GGA-PBEsol gives RuCoSi2 (P4/mmm) a heat of formation of -0.60 eV atom⁻¹.

PBE+U gives HfZr2TiO8 (Pm) (strained +1.2% in shear between [010] and [100]) a calculated electronic band gap of 2.70 eV.

GGA-PBEsol predicts that Ga3AlN4 (P3m1) has a bulk modulus B of 192 GPa.

GGA-PBE predicts that Mg2SnSiO6 (R3) has a me* of 0.37 m_0.

GLLB-SC predicts that ZrWO5 (Pm) (+1% biaxial strain in the (001) plane) has a hole effective mass (harmonic mean over directions) of 2.243 m_0.

GGA-PBEsol predicts that FeNiB2 (Pmc21) (-2.25% uniaxial deformation along [100]) (remark: doubtful) has an electronic DOS in a window of about ±0.2 eV centered on the Fermi energy of 0.379 states/eV per atom.

PET-OMat-S (machine-learned potential) gives In3Al2As2Sb3 (R3m) (biaxial ε∥ = +1%, (0001) plane) a volume per atom of 31.6 Å³/atom.

LDA predicts that EuCuP (P63/mmc) (on the lattice of BaCuP) (remark: doubtful) has an electronic DOS in a window of about ±0.2 eV centered on the Fermi energy of 1.116 states/eV per atom and a spin polarisation in the vicinity of the Fermi level of 82.15 %.

MS2 gives InGa2P2As (P3m1) a calculated electronic band gap of 0.61 eV.

GGA-PBEsol predicts that RuWO5 (I4mm) (P = 3 GPa) has an a-axis length of 5.196 Å, a c lattice constant of 8.457 Å, a density of 5.308 g/cc, an average nearest-neighbor distance of 1.833 Å, a shortest W–X distance (X in the first shell) of 1.778 Å and a longest W bond length in the first coordination shell of 1.855 Å.

GFN1-xTB (tight binding) gives Si2CN4 (Aea2) (+2% biaxial strain in (001), no Poisson relaxation) a strain energy per atom of 13.38 meV atom⁻¹ and a mean biaxial stress (tension positive) of 7.208 GPa.

LDA predicts that BiSbSe2Te (P2/m) has a heat of formation of -0.26 eV atom⁻¹.

PBE0@PBE predicts that LiOH (P4/nmm) (-2.4% uniaxial strain along [110]) has a calculated minimum direct band gap of 6.944 eV.

HSE gives a two-dimensional crystal of W2S3Te (remark: doubtful) a conduction band minimum below the vacuum level of 3.17 eV.

GGA-PBEsol predicts that cubic SrSnO3 (Pm-3m) has a frequency of the lowest Γ-point optical mode (negative values denote imaginary frequencies) of 60.69 cm^-1, a mean electronic dielectric constant ε∞ of 4.304, a n∞ (orientational average) of 2.075 and a double refraction (ne − no) of 0.000.

GGA-PBE gives Mn2SSe (P-6m2) (-1% uniaxial deformation along [1-100]) an average band velocity magnitude at EF of 2.938 10⁵ m/s and a highest spin magnetic moment among all atomic sites of 3.516 Bohr magnetons.

HSE03 gives a two-dimensional crystal of PbO (uniaxial strain εyy = -1.2%, y in-plane and ⊥ shortest lattice vector) a conduction band minimum below the vacuum level of 1.83 eV.

GGA-PBEsol gives CsCl-type LiAg (Pm-3m) a heat of formation of -0.18 eV atom⁻¹.

GGA-PBEsol predicts that Au (P = 8 GPa) has an electronic DOS in a window of about ±0.2 eV centered on the Fermi energy of 0.275 states/eV per atom, an average band velocity magnitude at EF of 13.59 10⁵ m/s and a m.p. of 1516 K. When Au (ccp, Fm-3m) at ambient pressure is measured, the melting point is 1063 °C.

GGA-PBE predicts that Cd3Hg2Te5 (R3m) has a c44 of 10.95 GPa, a ν (Hill average) of 0.338, an aggregate compressional wave velocity VP of 2.868 km/s, a transverse elastic wave velocity in the polycrystal of 1.420 km/s and an elastic Debye temperature θD of 143.0 K.

r2SCAN+D3(BJ)-ATM predicts that Ca3BAsO3 (P63/mmc) has a calculated electronic band gap of 2.75 eV.

TPSS predicts that LaBiGa2S6 (P4/mmm) has an electronic DOS in a window of about ±0.2 eV centered on the Fermi energy of 0.204 states/eV per atom.

GGA-PBE gives In2GaAlSe6 (R3) a density of 5.504 g/cc, an average nearest-neighbor distance of 2.612 Å, an a-axis length of 6.750 Å, a c lattice constant of 18.35 Å and a mean bond length between the Se site and its 4 nearest neighbours of 2.713 Å.

GFN1-xTB (tight binding) gives AlB5N6 (Cm) a volume per atom of 6.8 Å³/atom.

TASK predicts that anatase-type ZrO2 (at the lattice parameters of SnO2) has a calculated electronic band gap of 5.11 eV. Experimentally, ZrO2 (phase not stated) has a band gap of 5.8 eV (gate oxide).

LDA predicts that CrB-type NiB (+1.5% uniaxial deformation along [001]) has a volume per atom of 7.7 Å³/atom. When unstrained NiB (Cmcm) is measured, the volume is 8.02 Å³/atom (diffraction).

PET-OMAD-S (machine-learned potential) predicts that MgZnSi2O6 (R3) (P = 6 GPa) has a volume per atom of 8.7 Å³/atom.

WC gives YSc3InN5 (R3m) a me* of 0.36 m_0.

GGA-PBEsol predicts that CoAl2 (I4/mmm) has a volume per atom of 12.6 Å³/atom.

PET-OMat-S (machine-learned potential) predicts that a two-dimensional crystal of Sb2Te3 (uniaxially strained by +1.6% along a shortest lattice vector) has a strain energy per atom of 1.184 meV atom⁻¹ and a 2D uniaxial stress σ (positive in tension) of 0.693 N/m.

optB88-vdW gives HfPtS4 (P2/m) (biaxial ε∥ = -1.2%, (100) plane) a strain energy per atom of 2.813 meV atom⁻¹ and a mean biaxial stress (tension positive) of -1.813 GPa.

BLYP gives V2MoRu3Si3 (Amm2) a heat of formation of -0.27 eV atom⁻¹.